DFT results

Sn4S5Te3 (#156), -1% [1-100] uniaxial strain by rev-vdW-DF2 => atomic volume 26.1 Å³/atom
Cu2HgGeSe3Te (Aem2) by r2SCAN => atomic volume 24.6 Å³/atom
Cu7Ag (#225) by LDA => atomic volume 11.6 Å³/atom
ZrTiSe4 (#10) by LDA => atomic volume 21.9 Å³/atom [expt.: volume = 23.13 Å³/atom (diffraction)]
Cu2InBO4 (I-4) by r2SCAN => atomic volume 10.7 Å³/atom
ScZnGaO4 (#160), (0001) biaxial strain, ε = +1.2% by r2SCAN => atomic volume 11.5 Å³/atom
C4H12F4O2S2Sn2 (#2) by rVV10 => atomic volume 11.7 Å³/atom [expt.: volume = 11.90 Å³/atom (100 K, diffraction)]
V12GeAs3 (#202) by r2SCAN => atomic volume 13.1 Å³/atom
LaCoGeN (#129) by PBEsol => atomic volume 15.5 Å³/atom
W4Se6TeS (P1) by r2SCAN+D3(BJ) => atomic volume 21.9 Å³/atom
B6AlSb6As (#160), under 2 GPa by MACE-MPA-0 (machine-learned potential) => atomic volume 18.8 Å³/atom
LuBiC3N6 (#146), (0001) biaxial strain, ε = -2% by HSE06 => atomic volume 16.0 Å³/atom